Simulation summary

According to r²SCAN, GaBa₂SbO₆ (space group Fm-3m) has a volume per atom of 13 Å3/atom.
According to r²SCAN+rVV10, In₄MgON₄ (space group Pmn2₁) has a volume per atom of 15 Å3/atom.
According to r²SCAN, Y4O4TeF2 (space group R-3m) has a volume per atom of 16 Å3/atom.
According to r²SCAN+rVV10, TcMo₄As₄ (space group I4/m) has a volume per atom of 17 Å3/atom.
According to r²SCAN, CrSb₂O₁₄S₂ (space group R-3) has a volume per atom of 12 Å3/atom.
At the r²SCAN+rVV10 level, NiYCl (space group R-3m) shows a volume per atom of 22 Å3/atom.
According to r²SCAN+rVV10, HfScRb₂O₃N (space group Pmm2) has a volume per atom of 15 Å3/atom.
According to r²SCANh, LiMg₅Nb₅O₂₁S (space group P1) has a volume per atom of 13 Å3/atom.
According to r²SCAN, Mg2Ta2Mo3Si2N10 (space group R3m) has a volume per atom of 10 Å3/atom.
According to r²SCAN, AlCu₉ (space group Amm2) has a volume per atom of 12 Å3/atom.
At the r²SCAN+rVV10 level, K6Li3Al3Sb2As4 (space group C2/c) shows a volume per atom of 26 Å3/atom.
At the r²SCAN+U level, Zn₁₅Ni₁₃Co₂O₃₂H₂ (space group Cm) shows a volume per atom of 9 Å3/atom.
At the r²SCAN level, Zn₃Ba₂Cs₂P₄ (space group P-3m1) shows a volume per atom of 29 Å3/atom.
At the r²SCAN+U level, LiMg3Ti7SiO16 (space group P1) shows a volume per atom of 11 Å3/atom.
At the HSE06+D3 level, CuI (space group Cmcm) shows a volume per atom of 27 Å3/atom. When CuI (F-43m) is measured, the volume is 27.74 Å³/atom (diffraction).
At the r²SCAN level, In₃Pd₄Sc (space group Im-3m) shows a volume per atom of 18 Å3/atom.
At the r²SCAN0 level, AlF₃ (space group Pm-3m) shows a volume per atom of 11 Å3/atom. In the lab, AlF3 (R-3c) shows a volume of 10.90 Å³/atom (diffraction).
At the r²SCAN+U level, LiMg14Ni4TcO20 (space group P2/m) shows a volume per atom of 9 Å3/atom.
At the LDA level, Pt₆La₂Si (space group P4mm) shows a volume per atom of 18 Å3/atom.
At the r²SCAN level, AlLa₂B₁₀ (space group I-4m2) shows a volume per atom of 12 Å3/atom.
At the r²SCAN+rVV10 level, Ta₆Ba₇O₂₁ (space group R-3m) shows a volume per atom of 14 Å3/atom.
At the r²SCAN+rVV10 level, Al₂CuAgTe₄ (space group I-4) shows a volume per atom of 29 Å3/atom.
At the HSE06+D3 level, Ga₂MgCs₄As₄ (space group I222) shows a volume per atom of 30 Å3/atom.
At the r²SCAN level, Fe₁₅Mn₃₉GeB (space group P1) shows a volume per atom of 13 Å3/atom.
According to r²SCAN+rVV10, Ga₂Ni₃La₅Si₃BrF (space group R3m) has a volume per atom of 22 Å3/atom.
According to r²SCAN, Al₉Ir₂Cs (space group I4₁/amd) has a volume per atom of 18 Å3/atom.
At the r²SCAN level, Ni2CuSb2 (space group P-6m2) shows a volume per atom of 16 Å3/atom.
At the HSE06 level, Ag4SnGe3P4H12I8Br4 (space group P1) shows a volume per atom of 29 Å3/atom.
According to r²SCAN, Ta₄AgS₈ (space group P6₃mc) has a volume per atom of 21 Å3/atom.
According to r²SCAN, BaAc9Ge2S8 (space group P4/nmm) has a volume per atom of 30 Å3/atom.
At the HSE06 level, N₆H₂₄Rb₃Mg₇Ru₂F₂₇ (space group R-3) shows a volume per atom of 9 Å3/atom.
At the r²SCAN level, Al₈GaCu₃O₁₅ (space group Cm) shows a volume per atom of 10 Å3/atom.